DFT results

As measured, BN (hexagonal (layered), P63/mmc) has a smallest direct gap of 6.42 eV (film, 300 K, photocurrent excitation spectroscopy). w-BN (P63mc) was studied in DFT (PBEsol), where its calculated direct band gap equals 8.167 eV.
Sb₂TaVO₈ (P1̄, #2) was studied in PBE+U, where its magnetization M equals 0.00 μ_B/atom.